Computed values

ordered BaMg₂PSb₀.₅As₀.₅ (space group I4mm, #107) | mTASK | electron band mass: 0.36 mₑ
W₂IrRu (space group P4/mmm, #123) | DFT-HSE06 (remark: without LO-TO splitting) | ω_max(Γ): 220 1/cm
Ba₂Au₂CoO₂Se₂ (space group I4/mmm, #139) | PET-OMat-S (machine-learned potential) | average volume per atom: 20 Å^3/atom
Y₂CrN (space group R-3m, #166), (0001)-plane biaxial strain: +3% | rSCAN | computed energy band gap: 0.0 eV
scheelite-type CaMoO4 (space group I41/a), -1.5% uniaxial strain along [110] | r2SCAN0 | computed direct band gap: 6.081 eV [observed: unstrained CaMoO4 (I41/a): band gap = 3.87 eV (powder, optical band gap)]
CaLa2SnN (space group P4/mmm) | DFT-PBEsol | average DOS within approximately ±0.2 eV of the Fermi level: 0.470 states/eV per atom | polycrystalline shear modulus in the Voigt-Reuss-Hill approximation: 47.16 GPa | modulus of elasticity (Hill average): 116.2 GPa | C11: 152.5 GPa | C12: 35.31 GPa | C13: 39.67 GPa
ordered Zr₀.₅Ti₀.₅RuN₂ (space group Pmmm, #47) | SevenNet-l3i5 (machine-learned potential) | formation energy from the elements: -0.5 eV per atom
MgSiN₂ (space group P3m1, #156), in the unit cell of MgGeN₂ | DFT-HSE06 | computed direct band gap: 2.349 eV [observed: MgSiN2 (Pna21): smallest direct gap = 6.35 eV (film, optical transmittance)]